Calculated properties

In experiments on AgI (P63mc), the band gap is 2.8 eV. r2SCAN+rVV10 predicts that rock-salt AgI (spin-restricted) has a calculated direct band gap of 3.12 eV.

r²SCAN predicts that Be2SiON2 (P63mc) has a calculated direct band gap of 6.11 eV.

HSE gives Na2ZnSiS4 (Pc) a calculated direct band gap of 4.47 eV.

r2SCAN+rVV10 gives C8N4S2 (Imm2) a calculated direct band gap of 2.08 eV.

HSE gives SiBr2F2 (Fmm2) a calculated direct band gap of 6.43 eV, a density ρ of 2.10 g/cc and an energy relative to the most stable decomposition products of 21 meV/atom.

HSE gives CrAsO4 (I4_1md) a calculated direct band gap of 2.95 eV and a density ρ of 5.57 g/cc.

r2SCAN+U gives Co2Sc3F15 (Pmm2) a calculated direct band gap of 2.27 eV.

r²SCAN predicts that Ni3V2S6 (R-3) has a calculated direct band gap of 0.32 eV.